Computed values

- TaAsS in P21/c: HSE06 hybrid DFT calculated E_gap 0.00 eV
- tetragonal MnCd3Se4 in P-42m: DD-RSH-CAM calculated E_gap 2.12 eV
- trigonal ZrHfS3Se in P3m1: rVV10 elastic stiffness constant C13 11.16 GPa, elastic stiffness constant C33 42.98 GPa, elastic stiffness constant C44 10.11 GPa, VRH Poisson's ratio 0.239
- Ba4HfSnO8 in Cmmm: mBEEF (remark: doubtful: it includes the strain energy of another functional's geometry) heat of formation -3.05 eV/atom
- hexagonal TaAu2 in P63/mmc, in the TaRh2 lattice: r²SCAN+SOC electronic density of states near the Fermi level (within about 0.2 eV) 0.538 states/eV per atom
- trigonal AuSnAs in P3m1: PET-OMAD-S (machine-learned potential) (remark: without LO-TO splitting) highest-frequency Γ mode without LO–TO splitting 140 cm⁻¹
- rhombohedral KRhF6 in R-3, under 10 GPa: HSE06 hybrid DFT (remark: without LO-TO splitting) highest-frequency Γ mode without LO–TO splitting 689 cm⁻¹
- tetragonal YNi2B2C in I4/mmm, +1.2% equibiaxial strain in (100): HSE06 hybrid DFT calculated E_gap 0.00 eV; vs expt.: unstrained YNi2B2C (I4/mmm): band gap = 0 eV (a metal, no gap)